{"formula": "LaNi₂Si₂", "sg": "I4/mmm", "xc": "DFT (r2SCAN)", "remark": "doubtful", "cell volume per atom [Å³ per atom]": 16.3}
{"formula": "Ti4NiCu", "sg": "P4/mmm", "xc": "DFT (r2SCAN)", "cell volume per atom [Å³ per atom]": 14.8}
{"formula": "LaAlSi", "sg": "I4₁md", "xc": "DFT (r2SCAN)", "cell volume per atom [Å³ per atom]": 23.0}
{"formula": "InS", "sg": "Cmcm", "experimental value": "InS (Pnnm): volume = 23.29 Å³/atom (diffraction)", "xc": "hybrid DFT (HSE06)", "cell volume per atom [Å³ per atom]": 22.4}
{"formula": "TaNbO₂Br₄I₂", "sg": "Cm", "xc": "SevenNet-0+D3(BJ) (machine-learned potential)", "cell volume per atom [Å³ per atom]": 27.4}
{"formula": "TaWSe3Te", "sg": "P3m1", "case": "+1.5% biaxial strain in the (0001) plane", "xc": "r2SCAN+rVV10", "cell volume per atom [Å³ per atom]": 23.2}
{"formula": "TiNb₂Mn₃", "sg": "P4/mmm", "case": "uniaxial [100] strain of -0.5%", "xc": "SevenNet-l3i5 (machine-learned potential)", "cell volume per atom [Å³ per atom]": 14.0}
{"formula": "Cs₂K₂ZnP₂", "sg": "R-3m", "case": "+1.5% equibiaxial strain in (11-20)", "xc": "DFT-PBEsol", "cell volume per atom [Å³ per atom]": 37.9}
{"formula": "Ti₃Ag₄", "sg": "I4/mmm", "xc": "hybrid DFT (HSE06)", "cell volume per atom [Å³ per atom]": 17.0}
{"formula": "Ca₃La₂", "sg": "R-3m", "case": "under 2 GPa pressure", "xc": "DFT (r2SCAN)", "cell volume per atom [Å³ per atom]": 37.5}
{"formula": "Ag4S3O3", "sg": "P1", "case": "-1% biaxial strain in the (100) plane", "xc": "DFT-PBEsol", "cell volume per atom [Å³ per atom]": 16.1}
{"formula": "NaAgTe", "sg": "Cmme", "xc": "PBEsol+D3(BJ)", "remark": "doubtful: it relaxed to a cell whose proportions differ from the given one's by over 8%", "cell volume per atom [Å³ per atom]": 27.7}
{"formula": "AgLi₂LaP₂", "sg": "P-3m1", "xc": "PBEsol+D3(BJ)", "cell volume per atom [Å³ per atom]": 16.8}
{"formula": "BaCu₂Si", "sg": "Pmmn", "xc": "SevenNet-l3i5 (machine-learned potential)", "cell volume per atom [Å³ per atom]": 21.4}
{"formula": "ZrTiSi₂O₈", "sg": "I-4m2", "xc": "DFT (r2SCAN)", "cell volume per atom [Å³ per atom]": 10.4}
{"formula": "Mg₆Bi₂N", "sg": "Fm-3m", "xc": "PET-OMAD-S (machine-learned potential)", "cell volume per atom [Å³ per atom]": 20.2}
{"formula": "Mg₂HgZn₂O₅", "sg": "R3m", "case": "under 3 GPa pressure", "xc": "hybrid DFT (HSE06)", "cell volume per atom [Å³ per atom]": 12.5}
{"formula": "ScPtNiIn", "sg": "I-4m2", "xc": "HISS", "cell volume per atom [Å³ per atom]": 16.3}
{"formula": "HgSe", "sg": "P4₂/mnm", "experimental value": "HgSe (F-43m): volume = 27.98 Å³/atom (diffraction)", "xc": "DFT-PBEsol", "cell volume per atom [Å³ per atom]": 30.5}
{"formula": "Ni₃O₈", "sg": "R-3", "xc": "DFT (r2SCAN)", "remark": "not the ground state", "cell volume per atom [Å³ per atom]": 9.1}
{"formula": "Mg₂Sn₃PbAs₄", "sg": "Pm", "xc": "DFT (r2SCAN)", "cell volume per atom [Å³ per atom]": 24.9}
{"formula": "RaZrO₃", "sg": "Pm-3m", "xc": "OFR2", "cell volume per atom [Å³ per atom]": 15.1}
{"formula": "Li₂BaSrSb₂", "sg": "P-3m1", "xc": "AM05", "cell volume per atom [Å³ per atom]": 29.1}
{"formula": "Nb₂Mo₂CN₂", "sg": "Imm2", "xc": "hybrid DFT (HSE06)", "cell volume per atom [Å³ per atom]": 11.3}
{"formula": "monoclinic InSe", "xc": "HSE06+D3(BJ)", "cell volume per atom [Å³ per atom]": 24.9}
{"formula": "Sr2Sc2InGa", "sg": "Imma", "xc": "hybrid DFT (HSE06)", "cell volume per atom [Å³ per atom]": 30.9}
{"formula": "CaVPt₂Sn", "sg": "I-4m2", "xc": "DFT (r2SCAN)", "cell volume per atom [Å³ per atom]": 20.0}
{"formula": "Ca3Bi2Se6", "sg": "R-3m", "xc": "rVV10", "cell volume per atom [Å³ per atom]": 28.2}
{"formula": "CuIn₃Sb₂Te₂", "sg": "P-4m2", "case": "uniaxial [100] strain of -3%", "xc": "DFT (r2SCAN)", "cell volume per atom [Å³ per atom]": 32.4}
{"formula": "ZrTiPt", "sg": "I4mm", "xc": "DFT (r2SCAN)", "cell volume per atom [Å³ per atom]": 17.9}
{"formula": "GaAl₂N₃", "sg": "P3m1", "case": "under 3 GPa pressure", "xc": "DFT (r2SCAN)", "cell volume per atom [Å³ per atom]": 10.6}
{"formula": "Ta3TiC4", "sg": "Pmmm", "xc": "DFT (r2SCAN)", "cell volume per atom [Å³ per atom]": 10.9}